First-principles data

[DFT (PBEsol)] HfCuNiAl (F-43m): bulk elastic modulus = 162 GPa
[DFT (PBEsol)] trigonal tungsten tantalum niobium carbide WTaNb2C2 (P3m1, trigonal): product of resistivity and electron mean free path in the ab plane = 14.74 10⁻¹⁶ Ω m², ρλ figure of merit for c-axis transport = 13.39 10⁻¹⁶ Ω m², ν_VRH = 0.284, longitudinal wave velocity of the polycrystalline aggregate = 6.104 km/s, transverse wave speed c_T in a polycrystalline solid = 3.351 km/s, Θ_D (elastic) = 468.7 K
[rSCAN] orthorhombic Ba2SrNa intermetallic (Cmmm, orthorhombic), on the lattice of Ba2SrCa: computed band gap = 0.00 eV
[DFT (r2SCAN)] modified-fluorite RuO2: λ = 0.273, electronic mean free path ℓ at 300 K = 7.894 nm
[HSE12] tetragonal yttrium lutetium vanadium selenide YLuV2Se8 (I-4, tetragonal), +0.75% biaxial strain in the (001) plane: computed band gap = 1.16 eV
[DD-RSH-CAM] wolframite-type VInO4 (P2/c, monoclinic), -1.5% biaxial strain in the (001) plane: computed smallest direct gap = 3.971 eV
[B3LYP] rhombohedral MgCaAsCl (R-3m, rhombohedral): computed smallest direct gap = 3.794 eV
[DFT (PBEsol)] trigonal Ni2In3 intermetallic (P-3m1, trigonal), +1.6% uniaxial strain along [11-20]: DOS within ~0.2 eV of E_F = 0.339 states/eV per atom, strain energy = 1.706 meV/atom, σ (uniaxial, tension positive) = 1.921 GPa
[MS2] LuAs2P (Pm) (remark: doubtful: it includes the strain energy of another functional's geometry): E_form = -0.73 eV/atom
[DFT (PBEsol)] W3S8O (Cmmm), at 2 GPa (remark: without LO-TO splitting): highest-frequency Γ mode without LO–TO splitting = 550 1/cm
[DFT-LDA] β-InSe: computed band gap = 0.21 eV; vs experiment: band gap 1.34 eV (as the energy of the lowest free exciton, at 17 K, by optical absorption, on a single crystal)
[PBEsol+SOC] trigonal zirconium niobium molybdenum sulfide ZrNb2MoS8 (P3m1, trigonal): DOS within ~0.4 eV of E_F = 0.460 states/eV per atom, largest on-site spin moment = 0.001 Bohr magnetons
[rev-vdW-DF2] cubic zinc germanide Zn3Ge (Pm-3m, cubic): mean atomic volume = 16.6 Å3/atom
[DFT (PBEsol)] trigonal Mo3IrRuAl3 intermetallic (P3m1, trigonal): electron-phonon resistivity at 300 K = 48.5 μΩ·cm
[DFT (PBEsol)] rhombohedral Zn3Cd2S2Te3 (R3m, rhombohedral): mean atomic volume = 26.6 Å3/atom
[PET-OMat-S+D3(BJ) (machine-learned potential)] cubic Zr3GeO8 (P-43m, cubic): lowest optical phonon frequency at Γ (imaginary shown as negative) = 146.5 1/cm, average lattice thermal conductivity at 300 K = 6.753 W/(m·K), isotopically pure lattice thermal conductivity κ_pure at 300 K, averaged over x, y and z = 6.842 W/(m·K)